DFT results

Formula; Space group; Functional; Average volume per atom [Å³ per atom]; observed
KAgTe; P63/mmc; r2SCAN+rVV10; 30.7; -
MoWPuNaO8; I-4; r2SCAN+U; 13.3; -
In2Ga4Sn3; C2/m; DFT-r2SCAN; 23.7; -
Sc2Ir2Zn; Immm; DFT-r2SCAN; 17.5; -
CdCs3Ge2Br9; P-3m1; r2SCAN+rVV10; 33.3; -
Ac2Tl3SbTe6; C2/m; r2SCAN+rVV10; 37.7; -
Ca3N2 (tricalcium dinitride); P-3m1; DFT-r2SCAN; 17.1; -
Sr2InPbP; P21/m; r2SCAN+rVV10; 32.6; -
AgTeSe4; P2/c; r2SCAN+rVV10; 27.0; -
IrPb2TlO8; Cmmm; DFT-r2SCAN; 13.4; -
C11H9Br3Cu2N2O2; P-1; r2SCAN+rVV10; 12.1; -
Ga2Pt9Fe; P4/mmm; DFT-r2SCAN; 14.8; -
Heusler InCu2Y; Fm-3m; DFT-r2SCAN; 17.9; volume = 17.98 Å³/atom (diffraction)
ZnGa6Sn2; C2/m; DFT-r2SCAN; 21.7; -
BiPt2Sr2; C2/c; r2SCAN+rVV10; 25.4; -
CaTiMoP3O12; R3c; r2SCAN+U; 13.3; -